DFT results

Within r²SCAN, a neutral Ta vacancy in TaB (Cmcm) (28-atom cell) is found to have a DOS within ~0.4 eV of EF of 0.247 states/eV per atom. the hafnium telluride HfTe₂ (#164) was studied in r²SCAN, where its DOS within ~0.4 eV of EF equals 0.218 states/eV per atom. Within r²SCAN, Ti₄TeS₃ (#187) is found to have a DOS within ~0.4 eV of EF of 0.683 states/eV per atom. B substituting for C in HfNb2CN2 (P-3m1) (1 in 4) was studied in PBEsol, where its DOS within ~0.4 eV of EF equals 0.346 states/eV per atom. the strontium calcium iron arsenide SrCaFe₄As₄ (#65) was studied in LAK, where its DOS within ~0.4 eV of EF equals 0.648 states/eV per atom. Neutral V_Mo in TaMoS₃Se (#156) (24-atom cell) was studied in optB88-vdW (remark: doubtful), where its DOS within ~0.4 eV of EF equals 0.690 states/eV per atom. Within r²SCAN, CuHfZr (C2/m) is found to have a DOS within ~0.4 eV of EF of 0.911 states/eV per atom. Within rev-vdW-DF2, TaNb2MoAl12 (Pmmm) is found to have a DOS within ~0.4 eV of EF of 0.257 states/eV per atom. The (11-20) surface of HfAuGa (P-6m2) (4.5 Å film) was studied in vdW-DF2, where its DOS within ~0.4 eV of EF equals 1.091 states/eV per atom. Pd (#225) was studied in rSCAN (remark: doubtful), where its DOS within ~0.4 eV of EF equals 1.603 states/eV per atom. Within PBE, InAl3C3 (P-6m2) is found to have a DOS within ~0.4 eV of EF of 0.254 states/eV per atom. NbWSSe₃ (#156) was studied in LDA (remark: doubtful), where its DOS within ~0.4 eV of EF equals 0.407 states/eV per atom. Within r²SCAN+rVV10, Sn_Cd in hcp Cd (#194) (under +2% of biaxial strain in the (0001) plane, 1 in 36) is found to have a DOS within ~0.4 eV of EF of 0.351 states/eV per atom. Within r²SCAN, neutral V_Ti in titanium zinc telluride TiZnTe₄ (#10) (24-atom cell) is found to have a DOS within ~0.4 eV of EF of 0.413 states/eV per atom. the tantalum nitride TaN (#189) was studied in PBE, where its DOS within ~0.4 eV of EF equals 0.102 states/eV per atom. In experiments on Co (cubic close-packed (fcc), nanocrystalline, Fm-3m), the ordered moment is 1.8 μB (film, 21.6 nm, for Co, 300 K, SQUID magnetometry). fcc Co was studied in LAK, where its DOS within ~0.4 eV of EF equals 0.602 states/eV per atom, its spin polarisation of the electronic states near the Fermi level equals -62.14 % and its largest on-site spin moment equals 1.908 μ_B. Ni₈Ge₅Si₃ (#6) was studied in PBE, where its DOS within ~0.4 eV of EF equals 0.312 states/eV per atom. Within PBE, Zn_Pt (next to 2 Al, 4 Cu and 6 Pt) in intermetallic Pt₅Cu₃Al₂ (#12) (20% Zn) is found to have a DOS within ~0.4 eV of EF of 0.473 states/eV per atom. Within LAK, Zn2La (Fd-3m) is found to have a DOS within ~0.4 eV of EF of 0.492 states/eV per atom. C substituting for As (site 1 of 2) in Nb3AsP2 (Cm) (25% C) was studied in PBE, where its DOS within ~0.4 eV of EF equals 0.316 states/eV per atom. Within PBEsol, Ba_Ac in intermetallic Ac₃In (#194) (1 in 18) is found to have a DOS within ~0.4 eV of EF of 1.114 states/eV per atom. Within r²SCAN, a neutral Cu interstitial in BAlSb2 (R3m) (28-atom cell) is found to have a DOS within ~0.4 eV of EF of 0.134 states/eV per atom. Within PBEsol, Ta₂CN (#123) is found to have a DOS within ~0.4 eV of EF of 0.361 states/eV per atom. Within r²SCAN+rVV10, Ti2Sn2S5Se3 (Pm) is found to have a DOS within ~0.4 eV of EF of 0.201 states/eV per atom. Within PBEsol, N_C in PbGeCSi (#160) (14.3% N) is found to have a DOS within ~0.4 eV of EF of 0.152 states/eV per atom. Within GFN1-xTB (tight binding), the titanium molybdenum sulfide TiMoS₄ (#160) (remark: doubtful: it relaxed to a cell whose proportions differ from the given one's by over 8%) is found to have a DOS within ~0.4 eV of EF of 0.510 states/eV per atom. GaB6As (C2) was studied in PBE, where its DOS within ~0.4 eV of EF equals 0.149 states/eV per atom. Within PBE, the tantalum niobium nitride TaNb₄N₅ (#187) is found to have a DOS within ~0.4 eV of EF of 0.118 states/eV per atom. Neutral V_Co (site 1 of 2) in cobalt nickel silicide Co₃NiSi₈ (#12) (36-atom cell) was studied in PBEsol, where its DOS within ~0.4 eV of EF equals 0.246 states/eV per atom. Within r²SCAN, the iron nickel carbide Fe₂NiC (#9) is found to have a DOS within ~0.4 eV of EF of 0.646 states/eV per atom, a spin polarisation of the electronic states near the Fermi level of -53.33 % and a largest on-site spin moment of 2.158 μ_B. B2 YZn (Pm-3m) was studied in rSCAN, where its DOS within ~0.4 eV of EF equals 0.796 states/eV per atom. the hafnium titanium niobium nitride HfTi₂NbN₄ (#12) was studied in LDA, where its DOS within ~0.4 eV of EF equals 0.392 states/eV per atom.